Compound	Symmetry	Case	measured	Method	Remark	net spin moment [μ_B/atom]
intermetallic CoNiAg2Cu4	P4/mmm	1 + 1 superlattice	-	RPBE	not the ground state	0.2
europium cadmium antimonide EuCd2Sb2	P-3m1	-	saturation moment per atom = 1.39 μB (trigonal layered, CaAl2Si2 type, single crystal, 1.8 K, SQUID magnetization)	LDA	-	1.4
L10 FeNi	-	-	Fe0.5Ni0.5 (alloy, Fm-3m): saturation moment per atom = 1.65 μB (magnetisation)	MS2	-	1.7
Fe4Sb2SeTe	P-6m2	2 + 2 superlattice	-	r2SCAN	-	1.0
VS2	-	sheet	-	HSE06	-	0.3
Cd2MnNiO4	P3m1	2 + 2 superlattice	-	LDA	not the ground state	0.8
chromium selenide CrSe2	-	freestanding sheet, two layers, parallel, Se over Cr	-	rVV10	-	0.7
intermetallic Fe2Pt4CuNi	P4/mmm	1 + 1 superlattice	-	PW91	not the ground state	1.1